With r2SCAN meta-GGA, we obtain for VRh3In2 (space group P4/mmm, no. 123) an orbital-resolved DOS at EF for V 3d (eV⁻¹ per V atom) of 1.14, an orbital-resolved DOS at EF for Rh 4d (eV⁻¹ per Rh atom) of 0.43, an orbital-resolved DOS at EF for In 5s (eV⁻¹ per In atom) of 0.024 and an orbital-resolved DOS at EF for In 5p (eV⁻¹ per In atom) of 0.16. With r2SCAN meta-GGA, we obtain for CaNb2O6 (space group Pbam, no. 55) a n(Nb 4d) per atom summed over filled states of 2.5, a mean energy of the filled niobium 4d states measured from the valence band edge of -3.69 eV, a n(O 2p) per atom summed over filled states of 4.9 and a mean energy of the filled oxygen 2p states measured from the valence band edge of -2.26 eV. Calculations on NaSbP2S6 (space group P2_1/c, no. 14) with r2SCAN meta-GGA yield a principal EFG component Vzz at the Na site of 0.119 ×10²¹ V/m², an EFG asymmetry (Na) of 0.57, a size of the Na NMR quadrupolar coupling CQ of 0.300 MHz, a highest Na NQR frequency of 0.158 MHz, a principal EFG component Vzz at the Sb site of -11.3 ×10²¹ V/m² and an EFG asymmetry (Sb) of 0.08. With HSE06 hybrid DFT, we obtain for Ca2Mg2Bi3 (space group C2/m, no. 12) a calculated minimum vertical gap between the valence and conduction bands of 0.61 eV, a calculated fundamental gap including spin–orbit effects of 0.13 eV and a calculated minimum direct band gap with spin-orbit coupling of 0.13 eV. With HSE06 hybrid DFT, we obtain for La4Mn5Si4O22 (space group C2/m, no. 12) a calculated band gap Eg of 2.30 eV. Calculations on PtAuF6 (space group C2/c, no. 15) with r2SCAN meta-GGA yield a calculated band gap Eg of 0.46 eV. With r2SCAN meta-GGA, we obtain for Pt4Cu5Ge (space group P-1, no. 2) a calculated fundamental gap including spin–orbit effects of 0.00 eV. Calculations on Ag2AuSiSe4 (space group I-42m) with r2SCAN+rVV10 yield a plasma frequency ωp of 2.13 eV, a root mean square (RMS) electron velocity on the Fermi surface of 2.23 ×10⁵ m/s, a product of electrical resistivity ρ and carrier mean free path λ of 25.9 ×10⁻¹⁶ Ω m², an ωp,min of 1.77 eV, a largest principal plasma frequency of 2.29 eV and a ρ0λ along the best axis of 21.6 ×10⁻¹⁶ Ω m². With r2SCAN+U, we obtain for UTaO5 (space group P222_1, no. 17) a V/N of 14.1 Å3/atom. Calculations on Gd(SO4)Cl (space group P21/c) with r2SCAN meta-GGA yield a mean atomic spin moment of gadolinium including its induced spin density of 7 μ_B. With r2SCAN+rVV10, we obtain for CsCu2I2Cl (space group P2_1/m, no. 11) a V/N of 30.4 Å3/atom. Calculations on CuMgPuSe3 (space group P2_1/m, no. 11) with r2SCAN meta-GGA yield a V/N of 22.2 Å3/atom. With r2SCAN meta-GGA, we obtain for MgGa2SnO6 (space group R3, no. 146) a calculated minimum vertical gap between the valence and conduction bands of 3.46 eV and a calculated fundamental gap including spin–orbit effects of 3.28 eV. Calculations on SrPt3Ge2 (space group P6_3/mmc, no. 194) with r2SCAN meta-GGA yield an orbital-resolved DOS at EF for Sr 4d (eV⁻¹ per Sr atom) of 0.31, an orbital-resolved DOS at EF for Pt 5d (eV⁻¹ per Pt atom) of 0.30, an orbital-resolved DOS at EF for Ge 4s (eV⁻¹ per Ge atom) of 0.046 and an orbital-resolved DOS at EF for Ge 4p (eV⁻¹ per Ge atom) of 0.34. Calculations on BiZr2O2 (space group I4/mmm, no. 139) with r2SCAN meta-GGA yield a plasma frequency ωp of 2.89 eV, a root mean square (RMS) electron velocity on the Fermi surface of 4.10 ×10⁵ m/s, a product of electrical resistivity ρ and carrier mean free path λ of 25.9 ×10⁻¹⁶ Ω m², an ωp,min of 1.83 eV, a largest principal plasma frequency of 3.29 eV and a ρ0λ along the best axis of 20.2 ×10⁻¹⁶ Ω m². Calculations on Li2GeTeO6 (space group R3) with r2SCAN meta-GGA yield a n(Ge 4s) per atom summed over filled states of 0.6, a mean energy of the filled germanium 4s states measured from the valence band edge of -6.94 eV, a n(Ge 4p) per atom summed over filled states of 0.9, a mean energy of the filled germanium 4p states measured from the valence band edge of -3.97 eV, a n(Te 5s) per atom summed over filled states of 0.7 and a mean energy of the filled tellurium 5s states measured from the valence band edge of -9.04 eV. Calculations on SrRh2Sn2 (space group I4/mmm, no. 139) with r2SCAN meta-GGA yield a wavelength of the dip in reflectivity of 490 nm and a minimum reflectance of the dip of 44 %. Calculations on BeSnF4 (space group P2_1/m, no. 11) with r2SCAN+rVV10 yield an average Bader volume per Be atom of 1.3 Å3, an average Bader volume per Sn atom of 21.9 Å3 and an average Bader volume per F atom of 14.9 Å3. Calculations on ScOBr (space group Pmmn, no. 59) with r2SCAN+rVV10 shifted to the HSE06 gap yield a refractive index along the a axis at 589 nm of 2.07, a refractive index at 589 nm for light polarized along b of 1.89 and a refractive index at 589 nm for light polarized along c of 1.99. Calculations on Pt4GaGe (space group P4/mmm, no. 123) with r2SCAN meta-GGA yield a CIE 1976 lightness of 83, an a* coordinate in CIELAB color space of -5, a b* value of 12 and a CIELAB chroma C* of 13. With r2SCAN meta-GGA, we obtain for AgF (space group P6_3/mcm, no. 193) an average net Bader charge per Ag atom of 0.71 e and an average net Bader charge per F atom of -0.71 e. With r2SCAN+rVV10, we obtain for AuF2 (space group Cmce, no. 64) a V/N of 14.8 Å3/atom. With r2SCAN meta-GGA, we obtain for LiMg4Os2H13 (space group P63/mmc) a stiffness coefficient c11 of 141 GPa, a stiffness coefficient c12 of 34.7 GPa, a stiffness coefficient c13 of 34.4 GPa, a stiffness coefficient c33 of 127 GPa and a stiffness coefficient c44 of 42.2 GPa. Calculations on Fe3Co (space group Immm) with r2SCAN meta-GGA yield a stiffness coefficient c11 of 298 GPa, a stiffness coefficient c12 of 147 GPa, a stiffness coefficient c13 of 143 GPa, a stiffness coefficient c22 of 369 GPa, a stiffness coefficient c23 of 90.7 GPa and a stiffness coefficient c33 of 310 GPa. Calculations on KLaMo2O8 (space group P-3m1) with r2SCAN meta-GGA yield an electron effective mass in the ab plane of 1.5 m_e and a me*[001] of 22 m_e. With r2SCAN+U, we obtain for Li4AgCu3F12 (space group Im-3, no. 204) an imaginary part of the interband dielectric function at 3 eV of 0.89 and an imaginary part of the interband dielectric function at 5 eV of 0.58. With r2SCAN meta-GGA, we obtain for Mg2IrGa (space group P6_3/mmc, no. 194) a DOS(EF) (with SOC) of 0.44 per eV per atom. With r2SCAN meta-GGA, we obtain for Sc6CoPt5 (space group Cmmm, no. 65) a principal EFG component Vzz at the Co site of -0.44 ×10²¹ V/m², an EFG asymmetry (Co) of 0.41, a size of the Co NMR quadrupolar coupling CQ of 4.46 MHz and a highest Co NQR frequency of 0.939 MHz. With r2SCAN meta-GGA, we obtain for SrPdO2 (space group Cmme, no. 67) an E_form of -1.81 eV/atom. Experimentally, SbF3 (Ama2) has a field gradient asymmetry of 0.052 (for Sb, at 298 K, by nuclear quadrupole resonance) and a quadrupole coupling of 527.1 MHz (for Sb, for ¹²¹Sb, at 298 K, by nuclear quadrupole resonance). Calculations on SbF3 (space group Imm2, no. 44) with r2SCAN+rVV10 yield a principal EFG component Vzz at the Sb site of -35.8 ×10²¹ V/m², an EFG asymmetry (Sb) of 0.38, a size of the Sb NMR quadrupolar coupling CQ of 471 MHz and a highest Sb NQR frequency of 137 MHz. Calculations on Ca2Pd2Cu (space group C2/c) with r2SCAN meta-GGA yield an average Bader volume per Ca atom of 14.3 Å3, an average Bader volume per Pd atom of 26.4 Å3 and an average Bader volume per Cu atom of 20.9 Å3. Calculations on SmPdGa (space group Pnma, no. 62) with r2SCAN meta-GGA yield a small-sphere absorption in water over the 400–700 nm range of 22 μm²/μm³ and a small-sphere absorption in water over the 700–1350 nm range of 5.0 μm²/μm³.